Calculated properties

At the LDA level, B2 AlTi shows a volume per atom of 15.2 Å^3/atom.
According to PET-MAD-S 1.6 (machine-learned potential), Hf₂NbSi₄V (space group Pmmm, orthorhombic) has a ΔHf of -0.31 eV/atom.
According to PET-MAD-S 1.6 (machine-learned potential), Cu4SnP4 (space group P-43m) has a vL (polycrystal) of 4.744 km s⁻¹, a polycrystalline transverse sound velocity of 1.949 km s⁻¹ and a Debye temperature from elastic wave velocities of 249.7 K.
According to GLLB-SC, Cs₂F₆Zr (space group P3̄m1, trigonal) (remark: doubtful) has a directionally averaged hole effective mass (harmonic mean) of 2.165 m0.
At the PET-OMat-S (machine-learned potential) level, HfNTi (space group Cmmm, orthorhombic) shows a volume per atom of 14.0 Å^3/atom.
According to WC, CdGa2GeN4 (space group I-4) has a directionally averaged hole effective mass (harmonic mean) of 0.302 m0.
According to MACE-MPA-0 (machine-learned potential), ordered RuGe₀.₅Si₀.₅ (space group P2₁, monoclinic) (+3% uniaxial strain along [100]) has a strain-induced change in total energy of 5.798 meV per atom and a uniaxial normal stress (compression negative) of 4.241 GPa.
According to GFN1-xTB (tight binding), NbSe₈W₃ (space group P6̄m2, hexagonal) (+1% biaxial strain in the (0001) plane) (remark: without LO-TO splitting) has a highest phonon wavenumber at q = 0 (without LO–TO splitting) of 304 cm⁻¹.
At the AM05 level, NaPSn (space group P6₃mc, hexagonal) (+3% biaxial strain in the (10-10) plane) shows an electron band mass of 0.27 m0.
In experiments on AlGaO3 (alloy, R-3c), the band gap is 6.45 eV (film, XPS energy-loss onset). According to HSEsol, AlGaO₃ (space group R3c, rhombohedral) has a calculated band-gap energy of 5.69 eV.
According to GGA-PBEsol, Mo (space group P6/mmm, hexagonal) has a DOS within ~0.2 eV of EF of 1.278 states/eV per atom and a Fermi-surface average of vF of 4.294 10⁵ m/s.
When unstrained Fe0.5Ni0.5 (alloy, Fm-3m) is measured, the ordered moment is 2.54 μB (single crystal, for Fe, 300 K, disordered, neutron scattering). At the SCAN level, FeNi (space group P4/mmm, tetragonal) (on the lattice of FePt) shows a DOS within ~0.2 eV of EF of 0.883 states/eV per atom, a Fermi-surface average of vF of 4.102 10⁵ m/s, a spin polarization near the Fermi level of -64.05 % and a largest atomic spin magnetic moment of 3.157 μ_B.